Computed values

rSCAN gives LaLuAl2O6 (P4/mmm) a calculated energy gap of 3.7 eV.

DFT (PBEsol) gives Hf2Nb2CN3 (Pm) an E_f of -1.5 eV/atom.

DFT (PBE) predicts that LaTaO4 (P-4m2) has a cell volume per atom of 13 A^3/atom. In experiments on LaTaO4 (Cmc21), the volume is 13.70 Å³/atom (diffraction).

DFT (PBE) gives ZrSi (Cmcm) an average DOS within approximately ±0.4 eV of the Fermi level of 0.428 states/eV per atom.

DFT (PBE) gives Ge3Sn (P-4m2) (-1.2% uniaxial strain along [110]) a cell volume per atom of 27 A^3/atom.

DFT-LDA gives PbSn2SSe2 (P3m1) an E_f of -0.5 eV/atom.

LAK predicts that ordered Hf0.5Ti0.5TaSi4 (Pm) has an average DOS within approximately ±0.4 eV of the Fermi level of 0.374 states/eV per atom.

DFT (PBEsol) gives CaSnPbCl6 (P312) (+2.4% biaxial strain in the (0001) plane) a unit cell dimension a of 7.242 Å, a c of 5.810 Å, a density of 3.642 g cm⁻³, a mean nearest-neighbour distance of 2.780 Å, a shortest bond length from Ca to its first coordination sphere of 2.757 Å and a d_max from Ca to its first coordination shell of 2.757 Å.

DFT-LDA predicts that VZr3SSe7 (P3m1) has a magnetization M of 0.1 Bohr magnetons per atom.

DFT (PBE) predicts that zirconium dioxide (ZrO2) (Pca21) ((001) biaxial strain, ε_∥ = +1%, ε_⊥ = 0) has a hole effective mass m_h* harmonically averaged over directions of 1.880 m_0, an E_strain of 3.123 meV/atom and an average in-plane stress (tensile positive) of 4.137 GPa.

DFT (PBEsol) predicts that cubic vanadium carbide has a density of 5.983 g cm⁻³, a mean nearest-neighbour distance of 2.060 Å, a unit cell dimension a of 4.119 Å and a mean distance d_avg of the 6 nearest atoms from the V site of 2.060 Å. When it is measured, the density is 5.71 g/cm³ (cubic, theoretical density) and a = 4.163 Å.

hybrid DFT (HSE06) gives ordered SnS0.5Se0.5 (Pmn21) a calculated min. direct gap of 1.417 eV.

MACE-MPA-0 (machine-learned potential) predicts that NiRhCo2 (R-3m) has a cell volume per atom of 12 A^3/atom.

DFT (PBEsol) gives molybdenum diphosphide (MoP2) (C2/m) (under uniaxial strain of +2% in the [010] direction, other dimensions fixed) a mean nearest-neighbour distance of 2.390 Å, a shortest bond length from P to its first coordination sphere of 2.207 Å and a d_max from P to its first coordination shell of 2.747 Å.

RPBE predicts that a freestanding sheet of nickel(II) oxide (NiO) (uniaxial strain ε_yy = +1.2%, y in-plane and ⊥ shortest lattice vector) has a calculated energy gap of 0.0 eV.

DFT-LDA gives cobalt monosilicide (CoSi) (Pnma) an average DOS within approximately ±0.2 eV of the Fermi level of 0.582 states/eV per atom.